Simulation summary

[SCAN] hafnium tungsten oxide (Hf3WO8) (space group P-4m2, no. 115): density of states N(E) averaged over approximately EF ± 0.4 eV = 0.304 states/eV per atom
[PBE] CeMo2CSi2 (space group P4/mmm), +1.5% biaxial strain in the (110) plane (remark: doubtful): density of states N(E) averaged over approximately EF ± 0.2 eV = 0.835 states/eV per atom
[MACE-MPA-0 (machine-learned potential)] ordered Mg0.5Zn0.5O (space group R-3m, no. 166): volume = 9.9 Å³/atom
[LDA] Cd7Sn (space group P4/mmm) (remark: without LO-TO splitting): maximum zone-center phonon frequency (no LO-TO splitting) = 145 cm-1
[r²SCAN] scandium indium gallium nitride (Sc3InGa2N6) (space group C2/c, no. 15): formation energy = -1.11 eV/atom
[LAK] diamond-cubic Si (space group Fd-3m), at 10 GPa: volume = 18.7 Å³/atom [experimental value: Si (Fd-3m) at ambient pressure: volume 20.02 Å³/atom (diffraction)]
[PBEsol] fcc cobalt monohydride: bulk modulus K = 238 GPa
[PBE] ordered W0.5Mo0.5 (space group Cmmm, no. 65), ε_biax = -4.5% in the (001) plane: volume = 15.2 Å³/atom
[PBEsol] TiSiC2 (space group P3m1, no. 156), ε_[0001] = -0.5%, uniaxial: lowest zone-centre optic mode frequency (negative when imaginary) = 202.1 cm-1
[r²SCAN] ordered Mo0.5W0.5Te2, 2D slab: E_vac − E_CBM = 3.61 eV
[r2SCAN+rVV10] ordered Si2.5Ge0.5C2 (space group P3m1, no. 156): volume = 12.6 Å³/atom
[PBE] Ga2PBr (space group P4/mmm, no. 123): formation energy = 0.07 eV/atom
[LDA] Pb2ZrTiO6 (space group P4/mmm) (remark: doubtful): conduction-band effective mass = 0.71 m0
[PBEsol] beryllium zinc fluoride (Be2ZnF6) (space group C222, no. 21), ε_biax = +2.4% in the (001) plane: directional harmonic mean hole mass ⟨1/mh*⟩⁻¹ = 3.903 m0, elastic strain energy = 2.201 meV/atom, mean in-plane normal stress in the tension-positive convention = 1.054 GPa
[r²SCAN] TaWNb (space group Amm2), on the lattice of TaWMo: average nearest-neighbour interatomic distance = 2.759 Å, ⟨dNN⟩ (Nb site, 8-fold coordination) = 2.778 Å
[LDA] TaNbN2 (space group Imm2), -3% biaxial strain in the (001) plane: volume = 10.0 Å³/atom
[MACE-MPA-0 (machine-learned potential)] filled skutterudite Os4EuSb12: formation energy = -0.15 eV/atom
[LDA] NiCu (space group Pm-3m): average Fermi velocity = 2.116 10⁵ m/s, maximum local spin moment = 0.000 Bohr magnetons
[PBEsol] T2-Mo5B2Si, at 20 GPa: a-axis lattice constant = 5.884 Å, c = 10.77 Å, mass per unit volume = 9.429 g cm⁻³, average nearest-neighbour interatomic distance = 2.249 Å, distance from boron to the closest atom in its first coordination shell = 2.028 Å, longest B bond length in the first coordination shell = 2.342 Å [experimental value: Mo5B2Si (T2, tetragonal D8, I4/mcm) at ambient pressure: density 8.8 g/cm³; Mo5B2Si (I4/mcm) at ambient pressure: a = 6.013, c = 11.032 Å (diffraction)]
[MACE-MPA-0 (machine-learned potential)] Ga2NP (space group P3m1, no. 156): volume = 16.1 Å³/atom
[SevenNet-l3i5 (machine-learned potential)] zirconium cobalt platinum silicide (Zr4CoPt3Si4) (space group Pm, no. 6): lowest zone-centre optic mode frequency (negative when imaginary) = 80.13 cm-1
[vdW-DF-cx] intermetallic IrRuNiAl3 (space group P3m1, no. 156): density of states N(E) averaged over approximately EF ± 0.2 eV = 0.410 states/eV per atom
[SevenNet-l3i5 (machine-learned potential)] LaTaO4 (space group Cmmm): modulus of rigidity (Hill average) = 53.34 GPa, VRH Young's modulus = 143.2 GPa
[PET-OMat-S (machine-learned potential)] hafnium zirconium titanium selenide (HfZrTiSe6) (space group P3m1, no. 156) (remark: doubtful: it includes the strain energy of another functional's geometry): formation energy = -1.23 eV/atom